{"formula": "ordered Zr0.2Ti0.8N", "sg": "Immm", "case": "(001) surface, thickness t = 15.2 Å", "xc": "r2SCAN", "mean nearest-neighbor separation [Å]": 2.076, "slab thickness d between the centres of the outermost atoms [Å]": 13.67, "shortest nearest-neighbor distance [Å]": 1.987}
{"formula": "TiRuTe", "sg": "F-43m", "case": "(110) surface, 4.3 Å film", "xc": "PBEsol", "CBM depth below vacuum [eV]": 3.96}
{"formula": "trigonal caesium antimony chloride", "sg": "P321", "case": "Bi-for-Sb substitution (BiSb), 1 in every 4 substituted", "xc": "MACE-MPA-0 (machine-learned potential)", "ΔE_sub [eV]": -0.45}
{"formula": "BiSbSTe2", "sg": "R3m", "xc": "PBE+D3(BJ)", "remark": "without LO-TO splitting", "highest optical phonon frequency at Γ [cm-1]": 203}
{"formula": "HfVS4 (hafnium vanadium sulfide)", "sg": "C2/m", "xc": "PBE+D3(BJ)", "magnetization M [μB/atom]": 0.17}
{"formula": "Co2NiSi6 (cobalt nickel silicide)", "sg": "I4/mmm", "xc": "SevenNet-l3i5 (machine-learned potential)", "V/N [Å³/atom]": 12.9}
{"formula": "ordered Cd0.5Zn0.5Te", "sg": "P-4m2", "case": "neutral Cd-on-Te antisite (CdTe), calculated in a cell of 32 atoms", "xc": "HSE06@PBE", "calculated max. energy gap near EF [eV]": 0.678, "calculated energy gap between occupied and unoccupied states [eV]": 0.678}
{"formula": "GaInO3 (gallium indium oxide)", "sg": "R-3", "case": "(0001) surface, thickness t = 4.7 Å", "xc": "PBEsol", "valence band maximum below the vacuum level [eV]": 5.34}
{"formula": "Mg-Zr compound MgZr", "sg": "R-3m", "case": "(11-20) surface, thickness t = 6.1 Å", "xc": "optB88-vdW", "work function [eV]": 3.57}
{"formula": "L12 Ag3Au", "sg": "Pm-3m", "xc": "PET-MAD-S 1.6 (machine-learned potential)", "E_f [eV atom⁻¹]": -0.05}
{"formula": "ordered In0.75Al0.25P", "sg": "P-42m", "case": "Cd-for-Al substitution (CdAl), doped at 1 in 4, biaxially strained by -2.4% in the (001) plane", "xc": "PBEsol", "remark": "doubtful", "ΔE_sub [eV]": 1.67}
{"formula": "PbSnSi4Ge6", "sg": "C222", "xc": "GFN1-xTB (tight binding)", "V/N [Å³/atom]": 25.1}
{"formula": "MgGeN2", "sg": "P3m1", "case": "(11-20) surface, 6.4 Å film", "xc": "HSE06@PBE", "calculated band gap Eg [eV]": 2.33, "observed": "MgGeN2 (Pna21): band gap = 4.28 eV (film, optical transmittance)"}
{"formula": "GeSi2N4", "sg": "Cc", "xc": "HSE06@PBE", "calculated max. energy gap near EF [eV]": 4.823, "calculated energy gap between occupied and unoccupied states [eV]": 4.823}
{"formula": "Mg3ZnO4", "sg": "P4/mmm", "case": "(110) surface, 6.3 Å film", "xc": "PBE", "CBM depth below vacuum [eV]": 2.50}
{"formula": "ordered Ge0.25Si0.75", "sg": "C2/m", "case": "(100) surface, H-terminated 12.6 Å slab", "xc": "PBEsol", "calculated lowest direct bandgap [eV]": 0.850}
{"formula": "HfVSi (hafnium vanadium silicide)", "sg": "P4/nmm", "case": "Ge-for-Si substitution (Ge(Si)), 1 in every 8 substituted", "xc": "r2SCAN", "ΔE_sub [eV]": 0.25}
{"formula": "SrNb3C6", "sg": "R3m", "xc": "PET-MAD-S 1.6 (machine-learned potential)", "V/N [Å³/atom]": 12.6}
{"formula": "Ta5NbN6 (tantalum niobium nitride)", "sg": "P-62m", "xc": "PBEsol", "remark": "without LO-TO splitting", "highest optical phonon frequency at Γ [cm-1]": 711}
{"formula": "ordered Pd2Ge0.5Si0.5", "sg": "P-6", "xc": "PET-OMAD-S (machine-learned potential)", "E_f [eV atom⁻¹]": -0.69}
{"formula": "CoIrGeSi", "sg": "P21", "xc": "MACE-MPA-0 (machine-learned potential)", "E_f [eV atom⁻¹]": -0.39}
{"formula": "YSi2NbO8", "sg": "I-4", "case": "Al substituting for Si (site 2 of 2), 1 in 4", "xc": "PBE", "net μ_spin per cell [μB]": 1, "highest spin magnetic moment among all atomic sites [μB]": 0.072}
{"formula": "L10 PtNi", "sg": "P4/mmm", "case": "(110) surface, 3.8 Å film", "xc": "PBEsol", "work function [eV]": 5.57}
{"formula": "ordered Ga0.5Al0.5Sb", "sg": "R3m", "case": "(11-20) surface, thickness t = 4.3 Å", "xc": "revPBE+D3(BJ)", "remark": "doubtful: it includes the strain energy of another functional's geometry", "γ_surf [J m⁻²]": 0.74}
{"formula": "ordered GeS1.4Se0.6", "sg": "P3m1", "case": "Sb-for-Se substitution (SbSe) (site 2 of 3), 1 in every 12 substituted", "xc": "PBE+D3(BJ)", "average DOS within approximately ±0.4 eV of the Fermi level [states/eV per atom]": 0.152}
{"formula": "gallium sesquiselenide (Ga2Se3)", "case": "film, in (010) orientation,, ~12 Å thick, outermost Se replaced by S", "xc": "PBEsol", "valence band maximum below the vacuum level [eV]": 5.46}
{"formula": "AlTaTe4", "case": "sheet", "xc": "r2SCAN", "average DOS within approximately ±0.4 eV of the Fermi level [states/eV per atom]": 0.292}
{"formula": "ordered InSe0.75S0.25", "sg": "P3m1", "case": "neutral In self-interstitial (In(i)), calculated in a cell of 32 atoms", "xc": "PBE+D3(BJ)", "maximum host-atom displacement [Å]": 0.342}
{"formula": "half-Heusler BiPtLu", "case": "(110) surface, thickness t = 4.6 Å", "xc": "LDA", "work function [eV]": 3.87}
{"formula": "AlGaInSb2As", "sg": "Pm", "xc": "PET-OMat-S+D3(BJ) (machine-learned potential)", "longitudinal wave velocity of the polycrystalline aggregate [km s⁻¹]": 4.123, "transverse elastic wave velocity in the polycrystal [km s⁻¹]": 2.266, "elastic-constant Debye temperature TD [K]": 245.5}
{"formula": "Bi2SSe2", "sg": "R-3m", "case": "isolated sheet, 1-layer-thick film", "xc": "LDA", "valence band maximum below the vacuum level [eV]": 6.17}
{"formula": "SnHfSi2O8", "sg": "I-4m2", "xc": "PBE", "effective mass of electrons [m₀]": 0.43}